WMoSiN (Pmm2), +1% uniaxial strain along [010] by PBEsol => volume 12.7 Å³ per atom
Mg2CuGeO4 (Cm), -1.5% [001] uniaxial strain by rev-vdW-DF2 => volume 10.3 Å³ per atom
W5B2Si (I4/mcm) by SevenNet-l3i5 (machine-learned potential) => volume 12.9 Å³ per atom
Be3ZnO4 (Amm2), +1.5% [010] uniaxial strain by PBE => volume 8.7 Å³ per atom
Sn5Si7 (P3m1), ε_biax = -0.8% in the (10-10) plane by PBE => volume 26.3 Å³ per atom
Sc7InN8 (P2/m), -2.4% [001] uniaxial strain by PBE => volume 11.6 Å³ per atom
Cu2InAlO4 (P-3m1) by MACE-MPA-0 (machine-learned potential) => volume 12.3 Å³ per atom
WC-type tantalum(III) nitride by PBEsol => volume 10.6 Å³ per atom [experiment: volume = 10.78 Å³/atom (diffraction)]
BaSrSnTiO6 (Pmmm), +0.5% uniaxial strain along [001] by PBEsol => volume 13.0 Å³ per atom
In3V3N8 (Pm) by PBEsol => volume 14.7 Å³ per atom
HfTi4N5 (Immm), at 8 gigapascals by SevenNet-l3i5 (machine-learned potential) => volume 9.8 Å³ per atom
antifluorite dimagnesium plumbide, at 4 gigapascals by PBE => volume 25.2 Å³ per atom [experiment: Mg2Pb (Fm-3m) at ambient pressure: volume = 26.62 Å³/atom (diffraction)]
Ge (germanium) (Ia-3), at 2.5 gigapascals by MACE-MPA-0 (machine-learned potential) => volume 21.0 Å³ per atom [experiment: Ge (Fd-3m) at ambient pressure: volume = 22.64 Å³/atom (298 K, diffraction)]
MnZnSe2 (P3m1), ε_biax = -1.6% in the (11-20) plane by PBEsol => volume 23.2 Å³ per atom
SnGeSe2 (P4/mmm) by SCAN => volume 24.6 Å³ per atom
RuCo3Si8 (C2/m) by MACE-MPA-0 (machine-learned potential) => volume 13.5 Å³ per atom
Sc4AlN5 (I4/mmm), at 10 gigapascals by CHGNet 0.3.0 (machine-learned potential) => volume 10.5 Å³ per atom
trigonal tellurium (P3_121), +1% [1-100] uniaxial strain by LDA => volume 31.5 Å³ per atom [experiment: unstrained Te (P3121): volume = 33.99 Å³/atom (diffraction)]
In2AsSb (P-4m2) by PET-OMAD-S (machine-learned potential) => volume 31.4 Å³ per atom
Au3Cu (Pm-3m) by PET-OMat-S (machine-learned potential) => volume 16.5 Å³ per atom [experiment: volume = 15.76 Å³/atom (diffraction)]
LaZnSbS (P4/nmm) by r²SCAN => volume 25.6 Å³ per atom
Hf3Ta3C4 (P3m1) by MACE-MPA-0 (machine-learned potential) => volume 14.1 Å³ per atom
Ta3W2Cr3N4 (P4mm), +2.4% biaxial strain in the (001) plane by PBE => volume 11.8 Å³ per atom
K2ClI (P4/mmm) by PBE => volume 40.2 Å³ per atom
La3Ti2N3O4 (I-4m2) by PET-OMAD-S (machine-learned potential) => volume 13.1 Å³ per atom
Cs2Au2Br3Cl3 (Fmm2), ε_biax = -3.6% in the (100) plane by PET-OMAD-S (machine-learned potential) (remark: doubtful: this method may have relaxed the cell to another structure than the given one) => volume 29.9 Å³ per atom
Sr2ZrSnO6 (I4/m), ε_biax = +1.5% in the (001) plane by PET-MAD-S 1.6 (machine-learned potential) => volume 13.9 Å³ per atom
CdZn5SeTe5 (P3m1) by PET-MAD-S 1.6 (machine-learned potential) => volume 28.6 Å³ per atom
ScMnNi4In2 (R-3m) by PBE => volume 14.7 Å³ per atom
HfTiSi2 (Pmn2_1), +1% [100] uniaxial strain by PBEsol => volume 15.7 Å³ per atom
rutile iron difluoride (P4_2/mnm) by SevenNet-0 (machine-learned potential) => volume 12.8 Å³ per atom [experiment: volume = 12.16 Å³/atom (diffraction)]
MgZnGe2O6 (R3), ε_biax = +2% in the (0001) plane by rigid-ion Morse (force field) => volume 10.1 Å³ per atom